Simulation summary

When ordered Cd0.0625Zn0.9375O [Cm] is calculated with B3LYP, the volume per atom is 13 Å³/atom.

We ran r2SCAN on Ti3Ni4Al2 [P-3m1] and found that its volume per atom is 13 Å³/atom.

Experimentally, MgIn (P4/mmm) has a volume of 23.03 Å³/atom (diffraction). When MgIn [Pm] (no spin) is calculated with r2SCAN, the volume per atom is 23 Å³/atom.

When AgCu23Ta8Se32 [P-42m] is calculated with r2SCANh, the volume per atom is 23 Å³/atom.